Simulation summary

L10 NbIr | DFT (PBEsol) | electronic DOS in a window of about ±0.4 eV centered on the Fermi energy 0.828 states/eV per atom
CuGa₅ intermetallic (space group I4/mcm), neutral missing Ga atom (VGa) (10-fold site), 24-atom supercell | DFT (r2SCAN) (remark: doubtful) | electronic DOS in a window of about ±0.4 eV centered on the Fermi energy 0.254 states/eV per atom
VIr2Al8 (space group Immm) | MACE-MPA-0 (machine-learned potential) | atomic volume 15 Å³ per atom
RuCu₄Ni₄ intermetallic (space group I4/mmm) | DFT (PBEsol) | ΔH_f 0.1 eV atom⁻¹
Cd₄Zn₂S₅Te (space group Cm), neutral Te-on-Cd antisite defect (TeCd) (site 3 of 4), 24-atom cell, μ_i = μ_i(pure element) | BLYP (remark: doubtful: it includes the strain energy of another functional's geometry) | formation energy E_f 3.4 eV
Li₂HfTeO₆ (space group R3) | DSH | calculated largest energy gap near the Fermi level 6.567 eV | calculated E_gap (HOMO-LUMO) 6.567 eV [measured: band gap = 3.98 eV (powder)]
Hf₂TaS₄Se₂ (space group P3m1) | optB88-vdW | electronic DOS in a window of about ±0.4 eV centered on the Fermi energy 0.262 states/eV per atom
CaAuAl intermetallic (space group P4/nmm) | MS-B86bl | electronic DOS in a window of about ±0.2 eV centered on the Fermi energy 0.492 states/eV per atom
Hf3ZrPd2 (space group P4mm) | DFT (PBEsol) | ΔH_f -0.5 eV atom⁻¹
Heusler TiNi₂Sn, Hf-for-Ti substitution (HfTi), sublattice concentration 1/8 | r²SCAN+SOC | energy of substitution -0.1 eV
ordered Sc₀.₅In₀.₅N (space group Pmc2₁), (010) surface, 6.1 Å thin film | TASK | ionization potential 5.2 eV
Rb₅CuO₂Te (space group P4/mmm) | DFT (PBEsol) | optical transition energy (median) 5.178 eV
CsK₃H₄S₂Se₂ (space group P1) | hybrid DFT (HSE06) | strong-absorption onset (α = 10 μm⁻¹) 4.899 eV | reflectivity R(λ = 589 nm) 7.578 % | refractive index at a wavelength of 589 nm 1.760 | extinction coefficient κ (λ = 589 nm) 0.000 | refractive index at a wavelength of 193 nm 1.792 | extinction coefficient κ (λ = 193 nm) 0.555
tin molybdenum selenide SnMoSe₄ (space group Cm), neutral missing Sn atom (VSn), 36-atom supercell | HSE12s | electronic DOS in a window of about ±0.4 eV centered on the Fermi energy 0.379 states/eV per atom
GaF3 (space group R-3m) | DFT (r2SCAN) (remark: doubtful: two programs disagree under PBEsol) | atomic volume 13 Å³ per atom [measured: GaF3 (R-3c): volume = 11.77 Å³/atom (293 K, diffraction)]
PdZnIn₄ intermetallic (space group P4/mmm), (101) surface, 3.7 Å thin film | DFT (PBEsol) | surface formation energy 0.7 J/m2